Compound & Space group & Case & Theory & Remark & Result & measured \\
\hline
ordered TaCoGe$_{0.5}$Si$_{0.5}$ & Pmc2$_{1}$ & - & MACE-MPA-0 (machine-learned potential) & without LO-TO splitting & maximum zone-center phonon frequency (no LO-TO splitting) 430 cm-1 & - \\
RbKNaSb & P-3m1 & - & HSE & - & bulk modulus B$_{0}$ 14 GPa & - \\
Si & Ia-3 & +1.2% uniaxial strain parallel to [001] & HISS & - & energy difference ΔE with respect to the unstrained lattice 1.486 meV/atom; uniaxial tensile stress (negative in compression) 2.271 GPa & - \\
C$_{7}$Cl$_{5}$N & Pc & - & r²SCAN+rVV10 & - & m$_{e}$* 2.47 m₀ & - \\
cinnabar (HgS) & P3221 & - & r²SCAN+D3(BJ) & - & V/N 24.1 A^3/atom & volume = 23.55 Å³/atom (diffraction) \\
YSc$_{2}$AlN$_{4}$ & C2/m & under biaxial strain of -1% in the (010) plane & GGA-PBEsol & - & V/N 11.2 A^3/atom & - \\
CuSc$_{4}$AlTe$_{8}$ & P-42m & - & GGA-PBEsol & - & V/N 33.4 A^3/atom & - \\
SiTe$_{2}$ & Pa-3 & - & r²SCAN+rVV10 & - & E$_{f}$ 0.23 eV atom⁻¹ & - \\
ScPtPd$_{2}$ & P4/mmm & - & GGA-PBEsol & - & V/N 15.4 A^3/atom & - \\
ZrSiC$_{2}$ & P3m1 & - & MACE-MPA-0 (machine-learned potential) & - & V/N 13.5 A^3/atom & - \\
BaVCoP$_{2}$ & I-4m2 & at 1.5 GPa & GGA-PBEsol & - & DOS within ~0.2 eV of E$_{F}$ 0.879 states/eV per atom; DOS spin polarization near E$_{F}$ 30.33 %; maximum spin magnetic moment on a single atom 0.366 μB & - \\
Cr$_{2}$MoVN$_{4}$ & P-6m2 & under biaxial strain of -1.5% in the (0001) plane & r²SCAN & - & V/N 8.5 A^3/atom & - \\